First-principles data

According to HSE06@PBE, sinoite (disilicon dinitride oxide) (-3% equibiaxial strain in (001), other strain components zero) has a computed VBM–CBM gap of 7.13 eV. In experiments on unstrained InBi (P4/nmm), the volume is 29.88 Å³/atom (diffraction). According to PET-OMat-S (machine-learned potential), zinc-blende indium bismuthide ((110) biaxial strain, ε = -0.8%) has a volume per atom of 40.1 A^3/atom. At the PBE+D3(BJ) level, ZnAl2GeO6 (P-3m1) shows a formation energy per atom of -2.17 eV atom⁻¹. At the PET-OMAD-S (machine-learned potential) level, Zr4C3N (R-3m) shows a volume per atom of 12.5 A^3/atom. According to SevenNet-l3i5 (machine-learned potential), BaSrZr2O6 (P4/mmm) has a ΔE relative to Pmm2 of 1.27 meV atom⁻¹. According to MACE-MPA-0 (machine-learned potential), LaYCu2Sb4 (P4mm) (+2.4% uniaxial strain along [100]) has a strain-induced change in total energy of 3.524 meV atom⁻¹ and a uniaxial stress σ (positive in tension) of 1.940 GPa. Measurements on unstrained SiO2 (P42/mnm) find an optical gap of 8.75 eV (single crystal, 290 K, optical absorption threshold). According to HSE06@PBE, stishovite (SiO2) (P42/mnm) (-1.5% uniaxial strain along [100]) has a computed VBM–CBM gap of 7.62 eV. At the DFT-PBEsol level, ZrTiS4 (P-4m2) (at 2 GPa) shows a lattice constant a of 4.246 Å, a cell length c of 6.131 Å, a crystal density of 4.017 g cm⁻³, a ⟨dNN⟩ of 2.462 Å, a shortest Ti nearest-neighbour distance of 2.429 Å and a longest Ti bond length in the first coordination shell of 2.429 Å. Experiment gives unstrained BaTiO3 (Pm-3m) a band gap of 3.41 eV (thermal gap from high-temperature equilibrium conductivity (above 600 C), conductivity minimum vs PO2). According to GW (G₀W₀@PBE), cubic BaTiO3 (Pm-3m) (-0.8% uniaxial strain along [110]) has a computed lowest direct bandgap of 3.126 eV. Experiment gives unstrained WO3 (phase not stated) a band gap of 2.7 eV (indirect, approximate). According to HSE06@PBE, WO3 (tungsten trioxide) (P4/nmm) (+1.6% equibiaxial strain in (001), other strain components zero) has a computed VBM–CBM gap of 2.17 eV. According to revPBE, TaSiC2 (P63mc) has a volume per atom of 12.6 A^3/atom. As measured, FeCO3 (siderite, R-3c) has a formation enthalpy of -178 kcal/mol (298 K). According to DFT (r2SCAN), siderite (FeCO3) (R-3c) (spins ferromagnetic) (remark: doubtful: it includes the strain energy of another functional's geometry) has a formation energy per atom of -1.41 eV atom⁻¹. According to SevenNet-0 (machine-learned potential), Ag3Cu3Sn2 (Pm) (shear strain of +3% between the [010] and [100] directions) has a strain-induced change in total energy of 0.689 meV atom⁻¹ and a shear stress τ of 0.436 GPa. At the DFT-PBE level, ordered AlP0.5As0.5 (P-4m2) (shear strain of +4.5% between the [001] and [110] directions) shows a strain-induced change in total energy of 7.790 meV atom⁻¹ and a shear stress τ of 2.504 GPa. When unstrained CuInS2 (chalcopyrite, I-42d) is measured, the density is 4.75 g/cm³. When unstrained CuInS2 (roquesite, I-42d) is measured, a = 5.51, c = 11.05 Å. According to DFT-PBE, roquesite (copper indium sulfide) ((001) biaxial strain, ε = +1%) has a lattice constant a of 5.636 Å, a cell length c of 11.09 Å, a crystal density of 4.571 g cm⁻³, a ⟨dNN⟩ of 2.386 Å, a shortest Cu nearest-neighbour distance of 2.341 Å and a longest Cu bond length in the first coordination shell of 2.341 Å. According to DFT-PBE, CoGe (cobalt monogermanide) (Pm-3m) has an elastic stiffness coefficient c12 of 122.5 GPa, an elastic stiffness coefficient c44 of 29.22 GPa, a highest spin moment of any atom of 0.827 Bohr magnetons, an isotropic Poisson ratio (VRH) of 0.393, an isotropic aggregate VP of 4.818 km/s and a transverse wave speed cT in a polycrystalline solid of 2.024 km/s. At the PBE0@PBE level, YAl3N4 (Cmmm) shows a computed lowest direct bandgap of 3.663 eV. At the DFT-PBE level, TaZrN2 (P3m1) shows a volume per atom of 14.3 A^3/atom. According to PET-MAD-S 1.6 (machine-learned potential), a sheet of InGaSe3 (+1% in-plane uniaxial strain perpendicular to the shortest lattice vector) has a strain-induced change in total energy of 0.673 meV atom⁻¹ and an in-plane uniaxial stress (+ tensile, − compressive) of 0.763 N/m. According to MACE-MPA-0 (machine-learned potential), Ge3P4 (P31c) has a formation energy per atom of 0.12 eV atom⁻¹. According to PET-OMat-S (machine-learned potential), ScBiFe2O6 (R3) has a B0 of 137 GPa. At the SCAN level, Ca2Mg4AsBi3 (Cm) (-1.2% uniaxial deformation along [001]) shows a harmonic mean of the directional hole effective masses of 0.152 m_e. According to PET-OMAD-S (machine-learned potential), ordered In0.5Ga0.5N (P3m1) ((0001) biaxial strain, ε = +0.75%) has a strain-induced change in total energy of 1.360 meV atom⁻¹ and an avg. in-plane stress (+ = tension) of 2.120 GPa. According to DFT-PBEsol, Li5BiO (F-43m) (at 8 GPa) has a harmonic mean of the directional hole effective masses of 0.210 m_e. At the MACE-MPA-0 (machine-learned potential) level, Sr2HfRuO6 (I4/m) (-1% biaxial strain in the (100) plane) shows a volume per atom of 13.1 A^3/atom. According to PET-OMat-S (machine-learned potential), ZrVMnOs (F-43m) has a G_VRH of 78.07 GPa, a modulus of elasticity (Hill average) of 208.1 GPa, an elastic stiffness coefficient c11 of 365.6 GPa, an elastic stiffness coefficient c12 of 127.9 GPa, an elastic stiffness coefficient c44 of 58.37 GPa and a highest phonon frequency at q = 0 for the cell used in the calculation of 317.5 cm-1. According to PBE+U, LiScCoF6 (P42nm) has a lattice constant a of 4.797 Å and a cell length c of 9.464 Å. At the PBE+D3(BJ) level, La2GaAlO6 (P4/mbm) (remark: doubtful: it includes the strain energy of another functional's geometry) shows a formation energy per atom of -3.13 eV atom⁻¹. At the LAK level, HfNiAl (P-62m) shows a computed VBM–CBM gap of 0.00 eV. At the MACE-MPA-0 (machine-learned potential) level, BaAu4As2 (R-3m) shows an elastic stiffness coefficient c44 of 4.73 GPa. According to DFT (r2SCAN), AlB3N2P2 (P3m1) (remark: doubtful) has a conduction-band effective mass of 0.32 m_e. At the DFT-PBEsol level, ordered CdS0.5Se0.5 (P3m1) shows a lattice constant a of 4.205 Å, a cell length c of 13.72 Å, a crystal density of 5.308 g cm⁻³, a ⟨dNN⟩ of 2.557 Å, a shortest S nearest-neighbour distance of 2.520 Å and a longest S bond length in the first coordination shell of 2.544 Å.